Benchmark for Y2RhSi3 (P63/mmc)

Lattice constant a. Calculations give 8.139 Å with DFT (r2SCAN). Experiment gives 8.131 Å (AlB2-derived hexagonal, powder X-ray diffraction).

Lattice constant c. Calculations give 7.962 Å with DFT (r2SCAN). Measurements give 7.829 Å and 7.893 Å (AlB2-derived hexagonal, powder X-ray diffraction).